{"formula": "vacancy-ordered double perovskite cesium hafnium iodide", "case": "biaxially strained by +3% in the (110) plane", "xc": "PBEsol", "remark": "without LO-TO splitting", "maximum zone-center phonon frequency (no LO-TO splitting) [cm⁻¹]": 153}
{"formula": "GeBiSbTe4", "case": "2D form, biaxial in-plane strain ε = -2%", "xc": "PBE", "remark": "without LO-TO splitting", "maximum zone-center phonon frequency (no LO-TO splitting) [cm⁻¹]": 187}
{"formula": "beta-silicon nitride", "case": "under uniaxial strain of -1% in the [1-100] direction", "xc": "PBE", "remark": "without LO-TO splitting", "maximum zone-center phonon frequency (no LO-TO splitting) [cm⁻¹]": 1032, "experiment": "unstrained Si3N4 (P63/m): highest zone-centre phonon 1047 cm⁻¹ (Raman)"}
{"formula": "NbMoO5", "sg": "Amm2", "xc": "CHGNet 0.3.0 (machine-learned potential)", "remark": "without LO-TO splitting", "maximum zone-center phonon frequency (no LO-TO splitting) [cm⁻¹]": 699}
{"formula": "Pt2Cu3", "sg": "I4/mmm", "xc": "SevenNet-0 (machine-learned potential)", "remark": "doubtful: it relaxed to a cell whose proportions differ from the given one's by over 8%; without LO-TO splitting", "maximum zone-center phonon frequency (no LO-TO splitting) [cm⁻¹]": 232}
{"formula": "fluorite-type CoSi2", "sg": "Fm-3m", "xc": "PET-MAD-S 1.6 (machine-learned potential)", "remark": "without LO-TO splitting", "maximum zone-center phonon frequency (no LO-TO splitting) [cm⁻¹]": 306}
{"formula": "ZnIn2TiN4", "sg": "P-6m2", "xc": "PET-OMat-S (machine-learned potential)", "remark": "without LO-TO splitting", "maximum zone-center phonon frequency (no LO-TO splitting) [cm⁻¹]": 545}
{"formula": "Ti2V2Si3Ni", "sg": "Pm", "xc": "PET-OMat-S (machine-learned potential)", "remark": "without LO-TO splitting", "maximum zone-center phonon frequency (no LO-TO splitting) [cm⁻¹]": 441}
{"formula": "MgW", "sg": "Cmmm, No. 65", "case": "biaxially strained by -2% in the (010) plane", "xc": "PBEsol", "remark": "without LO-TO splitting", "maximum zone-center phonon frequency (no LO-TO splitting) [cm⁻¹]": 322}
{"formula": "BaAl2TiO6", "sg": "I-42m, No. 121", "xc": "rigid-ion Morse (force field)", "remark": "doubtful: it relaxed to a cell whose proportions differ from the given one's by over 8%; without LO-TO splitting", "maximum zone-center phonon frequency (no LO-TO splitting) [cm⁻¹]": 822}
{"formula": "Cs5NaSe3", "sg": "P-62m", "case": "on the lattice of Rb5NaSe3", "xc": "PBEsol", "remark": "without LO-TO splitting", "maximum zone-center phonon frequency (no LO-TO splitting) [cm⁻¹]": 252}
{"formula": "ZrGeSi4N8", "sg": "F-43m, No. 216", "xc": "PBEsol", "remark": "without LO-TO splitting", "maximum zone-center phonon frequency (no LO-TO splitting) [cm⁻¹]": 1020}